Calculated properties

Crystal, Space group, System, experimental value, Theory, Remark, Result
SnSiO4, C2, -1.5% uniaxial strain along [010], -, GGA-PBEsol, -, effective mass of electrons 0.64 m_0
CdPb3O4, -, "2D sheet, +2.4% biaxial strain in its plane", -, rev-vdW-DF2, doubtful, VBM depth below vacuum 4.47 eV
Al2AsSb, P-4m2, -, -, GGA-PBE, -, theoretical min. direct gap 1.110 eV
InBAlN3, P2_1, -2.4% uniaxial strain along [010], -, GGA-PBEsol, -, longest B–neighbour distance in the first coordination sphere 1.621 Å; average lateral strain 0.614 %
Pb2HfRuO6, Fm-3m, "+2.25% uniaxial strain along [110], other dimensions held", -, GGA-PBEsol, -, net magnetic moment μ 0.20 μB/atom
Cd5ZnS5Se, P2, -1.5% uniaxial strain along [001], -, r²SCAN, -, harmonic mean of the directional hole effective masses 0.344 m_0; total energy per atom referenced to zero strain 0.753 meV atom⁻¹; uniaxial stress (tension positive) -0.498 GPa
NiMo2, Fm-3m, -, -, r²SCAN, -, DOS within ~0.2 eV of EF 1.232 states/eV per atom; Fermi velocity averaged over the Fermi surface 3.727 10⁵ m/s
CdSn5O6, Pmm2, -4.5% biaxial strain in the (001) plane, -, PBE+D3(BJ), -, a 3.674 Å; unit-cell parameter b 10.92 Å; lattice parameter c 4.774 Å; volumetric mass density 6.953 g cm⁻³; mean nearest-neighbor separation 2.151 Å; shortest O–neighbor distance in the first coordination shell 2.109 Å
W2CrReO12, Imm2, -, -, PET-OMat-S (machine-learned potential), -, volume per atom 13.9 Å^3/atom
K2PtH6, Fm-3m, -, -, GGA-PBEsol, -, G_VRH 9.53 GPa; VRH-averaged elastic modulus E 24.35 GPa; elastic stiffness constant C11 30.33 GPa; elastic stiffness constant C12 12.15 GPa; elastic stiffness constant C44 9.84 GPa
Zn2SSe, R3m, at 3 GPa, -, Stillinger-Weber (force field), -, volume per atom 20.7 Å^3/atom
1T-PtSe2, P-3m1, -, volume = 20.18 Å³/atom (diffraction), r²SCAN+rVV10, doubtful: it relaxed to a cell whose proportions differ from the given one's by over 8%, volume per atom 21.3 Å^3/atom
Ta2Ru3Al3, Pmmm, -, -, GGA-PBE, -, volume per atom 15.2 Å^3/atom
scandium orthoaluminate, R3c, -, -, B3LYP, -, theoretical band gap 6.89 eV
CsNbWO6, Imma, +3% biaxial strain in the (100) plane, -, GGA-PBEsol, -, a 7.228 Å; unit-cell parameter b 7.597 Å; lattice parameter c 10.73 Å; volumetric mass density 5.700 g cm⁻³; mean nearest-neighbor separation 2.096 Å; shortest Cs–neighbor distance in the first coordination shell 3.340 Å
SiGe, Pmma, -, -, GGA-PBE, -, heat of formation 0.02 eV per atom
PbGeO2, Pnma, on the lattice of CdGeO2, -, rev-vdW-DF2, -, theoretical min. direct gap 1.290 eV
GeSnO3, Pm-3m, on the lattice of GeTiO3, -, PBE0, -, theoretical min. direct gap 4.187 eV
beta-NaFeO2-type LISe, -, "-3% biaxial strain in the (010) plane, other dimensions held", unstrained LiInSe2 (Pna21): band gap = 2.86 eV, HSE06@PBE, -, theoretical band gap 2.66 eV
galena (lead sulphide), -, -, volume = 26.15 Å³/atom (diffraction), PET-MAD-S 1.6 (machine-learned potential), -, volume per atom 26.8 Å^3/atom
Mg14HfSn, Amm2, -, -, GGA-PBE, -, heat of formation 0.00 eV per atom
ZrCrFe, Amm2, -, -, GGA-PBE, -, highest spin moment of any atom 1.500 μB
niobium disulphide, -, "2D sheet, +1% biaxial strain in its plane", -, GGA-PBE, -, total DOS at the Fermi energy 0.933 states/eV per atom; mean in-plane 2D stress (positive = tensile) 1.444 N/m
ScInN2, C2/m, -, -, PW91, -, theoretical band gap 1.30 eV